Calculated properties

Formula	Symmetry	Case	Theory	Remark	Highest zone-center phonon [cm-1]	experimental value
ZrMo3N4	P2/m	-	BLYP	without LO-TO splitting	562	-
WSSe	-	sheet, +0.75% biaxial strain in its plane	PBE	without LO-TO splitting	400	-
SnWS4	P2/m	-	rev-vdW-DF2	without LO-TO splitting	357	-
Sr3Si2P4	C2/c	-	SevenNet-l3i5 (machine-learned potential)	without LO-TO splitting	432	-
GaSe	-	sheet, +0.8% uniaxial strain along a shortest lattice vector	PET-MAD-S 1.6+D3(BJ) (machine-learned potential)	without LO-TO splitting	301	-
Mo2Se3Te	P3m1	-1% biaxial strain in the (0001) plane	PBE+D3(BJ)	without LO-TO splitting	346	-
NaAlSSe	R3m	on the lattice of AgAlSSe	LDA	without LO-TO splitting	601	-
RbLaSn2O6	P4/mmm	-	SevenNet-l3i5 (machine-learned potential)	without LO-TO splitting	655	-
ZrGeO4	I-4m2	-	PBEsol+D3(BJ)-ATM	without LO-TO splitting	726	ZrGeO4 (I41/a): highest zone-centre phonon 802 cm⁻¹ (powder, Raman spectroscopy)
SnSiS2Se2	P2/m	-	PBE+D3(BJ)	without LO-TO splitting	424	-
Si4GeC3	P-43m	-	WC	without LO-TO splitting	663	-
HfCo2NiSi4	Pm	-	PET-OMat-S (machine-learned potential)	without LO-TO splitting	482	-